Task: estimate the DFT-PBEsol result for ordered LiBr0.75Cl0.25 (space group Pm-3m) (remark: without LO-TO splitting).
Answer: top zone-centre optical mode 236 1/cm

Q: What does PET-OMat-S (machine-learned potential) give for Ca6N2PSb (space group P4/mmm) (remark: without LO-TO splitting)?
A: The top zone-centre optical mode is 472 1/cm.

Task: estimate the DFT-PBE result for ordered InAs0.5P0.5 (space group P-4m2) (+2% uniaxial strain along [001], other dimensions held) (remark: without LO-TO splitting).
Answer: top zone-centre optical mode 271 1/cm

Q: What does PET-OMat-S (machine-learned potential) give for K2PtCl6-type Rb2MoCl6 (remark: without LO-TO splitting)?
A: The top zone-centre optical mode is 316 1/cm.

Q: What does MACE-MPA-0 (machine-learned potential) give for SnSiC2 (space group P-4m2) (+3% biaxial strain in the (110) plane) (remark: without LO-TO splitting)?
A: The top zone-centre optical mode is 609 1/cm.

Q: What does SevenNet-0 (machine-learned potential) give for PbCaTi2O6 (space group I-42m) (remark: without LO-TO splitting)?
A: The top zone-centre optical mode is 769 1/cm.

Task: estimate the PET-OMAD-S (machine-learned potential) result for CdZnSeTe (space group P3m1) (+2.4% uniaxial strain along [11-20], other dimensions held) (remark: without LO-TO splitting).
Answer: top zone-centre optical mode 178 1/cm

Q: What does DFT-PBE give for ScGaAl2N4 (space group Pm) (remark: without LO-TO splitting)?
A: The top zone-centre optical mode is 697 1/cm.

Task: estimate the PBE+D3(BJ) result for InGaS2 (space group R3m) (-1% biaxial strain in the (0001) plane) (remark: without LO-TO splitting).
Answer: top zone-centre optical mode 330 1/cm

Q: What does PET-OMat-S (machine-learned potential) give for KLaPt2Sb2 (space group Pmm2) (remark: without LO-TO splitting)?
A: The top zone-centre optical mode is 185 1/cm.

Q: What does WC give for Ni2AgSn (space group F-43m) (remark: without LO-TO splitting)?
A: The top zone-centre optical mode is 204 1/cm.

Q: What does DFT-PBEsol give for hcp Cu (space group P63/mmc) (-1% biaxial strain in the (0001) plane) (remark: without LO-TO splitting)?
A: The top zone-centre optical mode is 255 1/cm.

Task: estimate the revPBE result for Ge2SSe (space group R-3m) (remark: without LO-TO splitting).
Answer: top zone-centre optical mode 191 1/cm

Q: What does DFT (LDA) give for rock-salt TaC (space group Fm-3m) (remark: without LO-TO splitting)?
A: The top zone-centre optical mode is 575 1/cm.

Task: estimate the PET-OMAD-S (machine-learned potential) result for LiCaAgAl (space group F-43m) (at 10 GPa) (remark: without LO-TO splitting).
Answer: top zone-centre optical mode 369 1/cm

Task: estimate the EAM (force field) result for Ta2Mo2Co11Ni (space group Amm2) (remark: without LO-TO splitting).
Answer: top zone-centre optical mode 302 1/cm

As measured, Si0.5Ge0.5 (diamond-type random alloy, Fd-3m) has a highest zone-centre phonon of 490 cm⁻¹ (film, 300 K, Raman scattering).
Task: estimate the PET-OMat-S (machine-learned potential) result for ordered Si0.5Ge0.5 (space group Pmma) (+1% biaxial strain in the (001) plane) (remark: without LO-TO splitting).
Answer: top zone-centre optical mode 463 1/cm

Task: estimate the SevenNet-0+D3(BJ) (machine-learned potential) result for BiAuH2F2 (space group R3m) (remark: without LO-TO splitting).
Answer: top zone-centre optical mode 1227 1/cm

Q: What does PET-OMAD-S (machine-learned potential) give for Mg4HfSnSi2N8 (space group P1) (remark: without LO-TO splitting)?
A: The top zone-centre optical mode is 856 1/cm.

Task: estimate the PET-OMAD-S (machine-learned potential) result for TeSe3 (space group P4/mmm) (+1.6% uniaxial strain along [001], other dimensions held) (remark: without LO-TO splitting).
Answer: top zone-centre optical mode 142 1/cm

Task: estimate the DFT-PBEsol result for TiRuNiAl (space group P4mm) (remark: without LO-TO splitting).
Answer: top zone-centre optical mode 411 1/cm

Task: estimate the PET-OMat-S (machine-learned potential) result for As2Sb2SeSTe4 (space group Imm2) (remark: without LO-TO splitting).
Answer: top zone-centre optical mode 189 1/cm

Measurements on PbTe (Fm-3m) find a highest zone-centre phonon of 25.81 cm⁻¹ (rocksalt, single crystal, 100 K, inelastic neutron scattering).
Task: estimate the AM05 result for rock-salt PbTe (space group Fm-3m) (remark: without LO-TO splitting).
Answer: top zone-centre optical mode 36 1/cm

Q: What does DFT-PBEsol give for an isolated sheet of MoSe2 (+2% uniaxial strain in its plane, at right angles to a shortest lattice vector) (remark: without LO-TO splitting)?
A: The top zone-centre optical mode is 354 1/cm.

Q: What does MACE-MPA-0 (machine-learned potential) give for RuNi2Cu (space group R3m) (remark: without LO-TO splitting)?
A: The top zone-centre optical mode is 253 1/cm.

Q: What does MACE-MPA-0 (machine-learned potential) give for ordered Cd0.5Zn0.5O (space group P3m1) (remark: without LO-TO splitting)?
A: The top zone-centre optical mode is 512 1/cm.

As measured, GaAs (P63mc) has a highest zone-centre phonon of 267 cm⁻¹ (nanostructure, Raman scattering at room temperature).
Q: What does DFT-PBE give for wurtzite GaAs (-2.4% biaxial strain in the (0001) plane) (remark: without LO-TO splitting)?
A: The top zone-centre optical mode is 268 1/cm.

Q: What does PET-OMAD-S (machine-learned potential) give for MnCo2 (space group P-3m1) (at 7.5 GPa) (remark: without LO-TO splitting)?
A: The top zone-centre optical mode is 338 1/cm.

Q: What does EAM (force field) give for Ti3Ni2Al4 (space group C222) (remark: doubtful: it relaxed to a cell whose proportions differ from the given one's by over 8%; without LO-TO splitting)?
A: The top zone-centre optical mode is 297 1/cm.

Q: What does DFT-PBEsol give for SnGeSeTe (space group P4/mmm) (remark: without LO-TO splitting)?
A: The top zone-centre optical mode is 122 1/cm.

Q: What does PET-MAD-S 1.6 (machine-learned potential) give for PbZrO3 (space group P4mm) (remark: without LO-TO splitting)?
A: The top zone-centre optical mode is 554 1/cm.

Q: What does DFT-PBE give for ordered TiGa0.5Al0.5 (space group Cmmm) (remark: without LO-TO splitting)?
A: The top zone-centre optical mode is 331 1/cm.